Within PET-OMat-S (machine-learned potential), C15 TaV2 [Fd-3m] is found to have a frequency of the lowest Γ-point optical mode (negative values denote imaginary frequencies) of 148.2 1/cm.
In experiments on Nb3Sn (Pm-3n), the volume is 18.49 Å³/atom (diffraction). A15 niobium-three-tin [Pm-3n] was studied in DFT (PBEsol), where its mean atomic volume equals 18 Å3/atom.